Computed values

c-BP; LAK; volume per atom 12 A^3/atom [experimental value: volume 11.68 Å³/atom (diffraction)]
monoclinic Sn2GeTe2Se2 (C2/m); hybrid DFT (HSE06); volume per atom 28 A^3/atom